{"compound": "Ta2NiTe5", "system": "two-dimensional (2D) nanosheet", "method": "DFT (r2SCAN)", "E_vac − E_F [eV]": 4.74}
{"compound": "β-Ag8SnSe6", "system": "shear strain of +5.4% between the [010] and [001] directions", "method": "DFT (PBE)", "strain energy [meV per atom]": 1.889, "shear component of the stress tensor [GPa]": 0.509}
{"compound": "ZrW2TiSi4", "space_group": "Pmm2", "system": "4 GPa", "method": "PET-OMat-S (machine-learned potential)", "cell volume per atom [A^3/atom]": 15.4}
{"compound": "InAlPAs", "space_group": "Pm", "method": "DFT (PBEsol)", "density [g/cm^3]": 4.279, "mean nearest-neighbor separation [Å]": 2.447, "unit cell dimension a [Å]": 7.067, "lattice parameter b [Å]": 4.080, "c-axis length [Å]": 7.071, "β angle of the conventional unit cell [°]": 109.5}
{"compound": "Rb2RuF6", "space_group": "P-3m1", "method": "hybrid DFT (HSE06)", "max. atomic spin moment m_s [μB]": 1.238}
{"compound": "ZnSc2TiO6", "space_group": "R3", "method": "DFT (PBE)", "remark": "doubtful: it includes the strain energy of another functional's geometry", "formation energy [eV/atom]": -2.92}
{"compound": "InAlN2", "space_group": "P3m1", "system": "at 20 GPa", "method": "DFT (PBEsol)", "unit cell dimension a [Å]": 3.186, "c-axis length [Å]": 5.307, "density [g/cm^3]": 6.043, "mean nearest-neighbor separation [Å]": 1.892, "shortest In–X distance (X in the first shell) [Å]": 2.038, "first-shell In bond distance (max.) [Å]": 2.099}
{"compound": "K4CuCrS4", "space_group": "I222", "system": "+2% biaxial strain in the (001) plane, other dimensions held", "method": "DFT (LDA)", "DOS within ~0.2 eV of E_F [states/eV per atom]": 0.499, "spin polarisation of the electronic states near the Fermi level [%]": 100, "max. atomic spin moment m_s [μB]": 2.988, "strain energy [meV per atom]": 4.459, "average in-plane stress (σ_xx + σ_yy)/2 (tensile > 0) [GPa]": 1.371}
{"compound": "AlB3N4", "space_group": "C2/m", "method": "vdW-DF2", "cell volume per atom [A^3/atom]": 10.9}
{"compound": "PtS (platinum(II) sulfide)", "space_group": "P4_2/mmc", "system": "shear strain of +3.6% between the [110] and [001] directions", "method": "DFT (PBEsol)", "lowest zone-centre optic mode frequency (negative when imaginary) [cm-1]": 106.9}
{"compound": "In3Ga2N5", "space_group": "Cm", "system": "uniaxially strained by -0.75% along [010]", "method": "GFN1-xTB (tight binding)", "strain energy [meV per atom]": 0.278, "uniaxial stress (tension positive) [GPa]": -0.778}
{"compound": "Si3GeO8", "space_group": "C2/m", "method": "MS2", "hole conductivity effective mass (directional harmonic mean) [m0]": 1.264}
{"compound": "fcc ruthenium", "system": "4 GPa", "method": "DFT (PBEsol)", "cell volume per atom [A^3/atom]": 13.2, "lab value": "Ru (P63/mmc) at ambient pressure: volume = 13.55 Å³/atom (diffraction)"}
{"compound": "Ga2BP3", "space_group": "P3m1", "method": "PET-OMAD-S (machine-learned potential)", "lowest zone-centre optic mode frequency (negative when imaginary) [cm-1]": 73.52}
{"compound": "Y4Fe2CoIn16", "space_group": "P4/mmm", "method": "DFT (PBE)", "computed gap between occupied and unoccupied bands at the sampled k-points (may overestimate the band gap, reported as 0 below 0.1 eV) [eV]": 0.00}
{"compound": "Sc2ZnSi", "space_group": "P4/mmm", "method": "DFT (LDA)", "DOS within ~0.2 eV of E_F [states/eV per atom]": 0.644, "avg. Fermi velocity v_F [10⁵ m/s]": 2.907}
{"compound": "Sc2Ge2Te5", "space_group": "P-3m1", "system": "+1.5% biaxial strain in (0001), no Poisson relaxation", "method": "rev-vdW-DF2", "strain energy [meV per atom]": 3.559, "average in-plane stress (σ_xx + σ_yy)/2 (tensile > 0) [GPa]": 1.346}
{"compound": "MnSe (manganese selenide)", "space_group": "R-3m", "system": "+2% biaxial strain in (11-20), no Poisson relaxation", "method": "HSEsol", "max. atomic spin moment m_s [μB]": 4.426}
{"compound": "GaB4N5", "space_group": "R3m", "method": "PET-MAD-S 1.6 (machine-learned potential)", "cell volume per atom [A^3/atom]": 6.9}
{"compound": "Nb8CN7", "space_group": "C2/m", "system": "uniaxially strained by -0.5% along [100]", "method": "DFT (PBEsol)", "cell volume per atom [A^3/atom]": 10.4}
{"compound": "MoSnSe4", "system": "two-dimensional (2D) nanosheet, fixed VSnSe4 cell", "method": "WC", "DOS within ~0.2 eV of E_F [states/eV per atom]": 0.658}
{"compound": "4H-carbon", "method": "DFT (PBE)", "electron band mass [m0]": 0.52, "lab value": "C (diamond, Fd-3m): electron mass = 0.386 m_e (single crystal, conductivity, time-resolved cyclotron resonance)"}
{"compound": "PbGeP2", "space_group": "P3m1", "system": "-2.4% biaxial strain in the (0001) plane", "method": "PBE+D3(BJ)", "cell volume per atom [A^3/atom]": 25.8}
{"compound": "Sn4ZrSe9Te", "space_group": "P3m1", "method": "vdW-DF-cx", "remark": "doubtful: it includes the strain energy of another functional's geometry", "formation energy [eV/atom]": -0.56}